Simulation summary

| Compound | Symmetry | System | Theory | Mean atomic volume [Å^3/atom] | observed |
|---|---|---|---|---|---|
| AgLiS | Cmcm, No. 63 | - | MACE-MPA-0+D3(BJ) (machine-learned potential) | 18 | - |
| InGaSSe | P3m1, No. 156 | - | PBE+D3(BJ)-ATM | 25 | - |
| Ti2MnRu | P4/mmm, No. 123 | - | SevenNet-l3i5 (machine-learned potential) | 14 | - |
| InAlN2 | P4/mmm, No. 123 | - | MACE-MPA-0 (machine-learned potential) | 11 | - |
| Pb3Hg3STe5 | Pmmm | - | r²SCAN | 30 | - |
| α-Sn | Fd-3m | - | rev-vdW-DF2 | 36 | volume 34.19 Å³/atom (diffraction) |
| LiPdGa2 | Fm-3m, No. 225 | +1.6% biaxial strain in the (001) plane | GGA-PBEsol | 14 | unstrained LiPdGa2 (Fm-3m): volume 13.87 Å³/atom (diffraction) |
| KGeAsCl2 | P-6m2 | at 3 GPa | DFT-LDA | 25 | - |
| CsN2 | I4/mmm | - | PBEsol+D3(BJ) | 24 | - |
| LaNbO4 (lanthanum niobate) | Pmn21, No. 31 | - | GGA-PBEsol | 15 | LaNbO4 (C2/c): volume 13.85 Å³/atom (diffraction) |
| WMo | Cmmm, No. 65 | +1.6% biaxial strain in the (100) plane | CHGNet 0.3.0 (machine-learned potential) | 16 | - |
| alpha-PbO2-type SnO2 | Pbcn | -1% biaxial strain in the (010) plane | rigid-ion Morse (force field) | 12 | unstrained SnO2 (P42/mnm): volume 11.92 Å³/atom (diffraction) |
| SnPS3 | P21/c, No. 14 | - | GGA-PBE | 24 | volume 22.66 Å³/atom (diffraction) |
| HfSnO4 | Pmma | -4.5% biaxial strain in the (100) plane | GGA-PBEsol | 19 | - |
| Mg3CdZn2Se6 | P3m1, No. 156 | - | MACE-MPA-0+D3(BJ) (machine-learned potential) | 25 | - |
| MgH2 (magnesium hydride) | Pa-3, No. 205 | - | GGA-PBE | 9 | MgH2 (P42/mnm): volume 10.27 Å³/atom (diffraction) |
| MgCdCu2O4 | P4mm, No. 99 | - | PET-OMat-S (machine-learned potential) | 14 | - |
| SnGeSi2O8 | C2, No. 5 | +0.8% uniaxial strain along [100] | SevenNet-0 (machine-learned potential) | 16 | - |
| B4SbAs3 | P-43m, No. 215 | - | PET-OMat-S (machine-learned potential) | 15 | - |
| 4H-zinc sulphide | P63mc, No. 186 | +2.4% biaxial strain in the (0001) plane | Stillinger-Weber (force field) | 20 | unstrained ZnS (4-layer polytype, P63mc): volume 19.81 Å³/atom (diffraction) |
| Fe3Ni2 | C2/m, No. 12 | - | SevenNet-0 (machine-learned potential) | 11 | - |
| BaSrHf2O6 | P4/mmm | +0.8% biaxial strain in the (110) plane | RPBE | 15 | - |
| PbGeSe4 | Cmmm, No. 65 | - | SevenNet-0 (machine-learned potential) | 29 | - |
| SnGe5C2 | P3m1, No. 156 | - | GFN1-xTB (tight binding) | 17 | - |